Simulation summary

* luberoite (Pt5Se4): revPBE enthalpy of formation -0.26 eV atom⁻¹ [experiment: formation enthalpy -63.4 kcal/mol (298 K)]
* tetragonal BaO2 (space group I4/mmm): PBE0 volume 16.5 Å³ per atom [experiment: volume 16.33 Å³/atom (diffraction)]
* AuCu3-type YPd3: RPBE magnetic moment 0.00 μB/atom
* Cs (space group Fm-3m): r2SCANh a-axis lattice constant 7.926 angstrom
* scheelite-type barium tungstate: r2SCAN (remark: of the electrons alone, at long wavelengths) birefringence 0.000367
* cubic Cs2KMnF6: r2SCAN0 magnetic moment 0.40 μB/atom
* B1 lead selenide: PBE0 bulk modulus B 52 GPa [experiment: bulk modulus 54 GPa (cubic, from elastic constants)]
* rock-salt NaF (space group Fm-3m): BLYP a-axis lattice constant 4.714 angstrom [experiment: a = 4.62 Å (cubic)]
* copper zinc germanium selenide (space group I-4, #82): BEEF-vdW a-axis lattice constant 5.726 angstrom, c-axis length 11.343 angstrom [experiment: a = 5.61 Å (X-ray diffraction)]
* K3Cr2P3S12 (space group P21/c, #14): r2SCANh a-axis lattice constant 9.884 angstrom, lattice parameter b 12.422 angstrom, c-axis length 19.416 angstrom, ∠(a, c) 113.74 °
* diopside (calcium magnesium metasilicate): RPBE G_iso 57.6 GPa, Young's modulus (isotropic average) 141 GPa, ν (polycrystalline) 0.227, elastic stiffness c11 160 GPa, elastic stiffness c12 50.5 GPa, elastic stiffness c13 43.3 GPa [experiment: shear modulus 73 GPa (powder, ultrasonic interferometry), Young's modulus 170 GPa (diopside, sintered bioceramic), Poisson's ratio 0.26 (diopside)]
* eulytite-type bismuth germanate: RPBE a-axis lattice constant 10.908 angstrom [experiment: a = 10.52 Å]